DFT results

We ran TPSS on RuIr3Si8 (Cmmm) and found that its near-Fermi-level density of states (DOS, window half-width ≈ 0.4 eV) is 0.424 states/eV per atom.
When orthorhombic ZrHf<sub>2</sub>Cr<sub>3</sub>N<sub>6</sub> (Amm2, no. 38) (+4.5% shear, axes [010] and [100]) is calculated with r2SCAN, the near-Fermi-level density of states (DOS, window half-width ≈ 0.4 eV) is 0.279 states/eV per atom, the spin polarisation of the electronic states near the Fermi level is 13.53 % and the highest spin moment of any atom is 2.868 Bohr magnetons.
We ran LAK on YCo4B (P6/mmm) and found that its near-Fermi-level density of states (DOS, window half-width ≈ 0.4 eV) is 0.712 states/eV per atom, its spin polarisation of the electronic states near the Fermi level is -54.26 % and its highest spin moment of any atom is 2.001 Bohr magnetons. Experiment gives it an ordered moment of 0.6 μB (powder, for Co, neutron diffraction).
When violarite (FeNi2S4) (Fd-3m) (-1% biaxial strain in the (110) plane) is calculated with PBEsol, the near-Fermi-level density of states (DOS, window half-width ≈ 0.4 eV) is 0.535 states/eV per atom, the E<sub>strain</sub> is 1.987 meV/atom and the direction-averaged in-plane stress σ<sub>ip</sub> (positive for tension) is -2.097 GPa.